First-principles data

| crystal | symmetry | system | method | remark | result | experiment |
|---|---|---|---|---|---|---|
| Al2SnO5 | #2 | (001) plane strained biaxially by -1.6% | PBE | - | energy difference ΔE with respect to the unstrained lattice 4.106 meV atom⁻¹; mean in-plane normal stress in the tension-positive convention -3.608 GPa | - |
| SnGeO4 | - | sheet | PBE | - | ΔH_f -1.45 eV/atom | - |
| SnWO5 | #6 | - | PET-OMat-S (machine-learned potential) | - | lowest optical phonon frequency at Γ (imaginary shown as negative) 51.43 cm⁻¹ | - |
| Mg2PbSe2S | #36 | - | PBEsol | - | volume per atom 28.0 Å³ per atom | - |
| TiMoN2 | #25 | under biaxial strain of +2% in the (100) plane, other dimensions fixed | PBEsol | - | energy difference ΔE with respect to the unstrained lattice 18.14 meV atom⁻¹; mean in-plane normal stress in the tension-positive convention 14.76 GPa | - |
| TaWN2 | P3m1 | +1.5% biaxial strain in the (0001) plane | PBE | - | volume per atom 12.8 Å³ per atom | - |
| Ru2PtNi | #12 | - | RPBE | - | calculated E_gap 0.00 eV | - |
| 1T-SnSe2 | P-3m1 | - | r²SCAN+D3(BJ) | - | ΔH_f -0.45 eV/atom | formation enthalpy -124.7 kJ/mol (298 K) |
| beta-Mo2N | - | (001) plane strained biaxially by -3% | PBEsol | - | average DOS within approximately ±0.2 eV of the Fermi level 0.647 states/eV per atom; energy difference ΔE with respect to the unstrained lattice 43.34 meV atom⁻¹; mean in-plane normal stress in the tension-positive convention -21.05 GPa | - |
| WTi2VO8 | #35 | - | LDA | - | net magnetization 0.18 Bohr magnetons per atom | - |
| WMn | #221 | - | PBE | doubtful | crystal density 14.74 g/cm³; mean NN distance 2.595 Å; unit cell dimension a 2.996 Å; shortest W–X distance (X any atom) 2.595 Å | - |
| ordered AlIn0.5Ga0.5O3 | #146 | external pressure of 2 GPa | PBEsol | - | unit cell dimension a 5.021 Å; c lattice constant 13.37 Å; crystal density 5.707 g/cm³; mean NN distance 1.917 Å; shortest center-to-vertex distance in the Al coordination polyhedron 1.884 Å; longest Al bond length in the first coordination shell 1.999 Å | - |
| BaFe2HfO6 | #146 | under biaxial strain of -3.6% in the (0001) plane, other dimensions fixed | PBEsol | - | highest spin magnetic moment among all atomic sites 3.538 Bohr magnetons; energy difference ΔE with respect to the unstrained lattice 40.35 meV atom⁻¹; mean in-plane normal stress in the tension-positive convention -15.83 GPa | - |
| Ba3Y2O6 | #139 | - | rSCAN | doubtful: it includes the strain energy of another functional's geometry | ΔH_f -3.25 eV/atom | - |
| Al2CTe | #160 | - | rev-vdW-DF2 | - | lowest optical phonon frequency at Γ (imaginary shown as negative) 110.3 cm⁻¹ | - |
| CrTi4NbN6 | #164 | under uniaxial strain of -0.5% in the [0001] direction | PBEsol | - | average DOS within approximately ±0.4 eV of the Fermi level 0.435 states/eV per atom; spin polarisation of the electronic states near the Fermi level 3.27 %; highest spin magnetic moment among all atomic sites 2.083 Bohr magnetons; energy difference ΔE with respect to the unstrained lattice 0.274 meV atom⁻¹; uniaxial stress (+ tensile, − compressive) -1.817 GPa | - |
| Rb3CrBr6 | #139 | - | PBEsol | - | volume per atom 38.9 Å³ per atom | - |
| KInOSe | #25 | - | MACE-MPA-0 (machine-learned potential) | - | lowest optical phonon frequency at Γ (imaginary shown as negative) 31.08 cm⁻¹ | - |
| InAs | #186 | in the unit cell of InSb | PBE | doubtful | arithmetic mean of the Voigt and Reuss shear moduli 18.70 GPa; Hill-averaged Young's modulus 39.55 GPa; C11 41.52 GPa; C12 4.32 GPa; C13 -0.62 GPa; C33 44.85 GPa | unstrained InAs (F-43m): shear modulus 29.5 GPa (isotropic average of measured elastic constants), Young's modulus 74 GPa |
| MnFeCo3Pt3 | #99 | - | PBE | - | volume per atom 13.2 Å³ per atom | - |
| ordered PbS0.25Se0.75 | #123 | - | GFN1-xTB (tight binding) | - | volume per atom 25.3 Å³ per atom | - |
| Ti6CN5 | #10 | under uniaxial strain of -3% in the [010] direction | PBEsol | - | average DOS within approximately ±0.4 eV of the Fermi level 0.370 states/eV per atom; energy difference ΔE with respect to the unstrained lattice 12.78 meV atom⁻¹; uniaxial stress (+ tensile, − compressive) -14.61 GPa | - |
| RuPtAgAl | #216 | - | PBEsol | - | volume per atom 14.6 Å³ per atom | - |
| ordered Ca0.5Sr0.5SnO3 | #123 | - | PBEsol | doubtful | orientationally averaged effective hole mass (harmonic average) 0.999 m0 | - |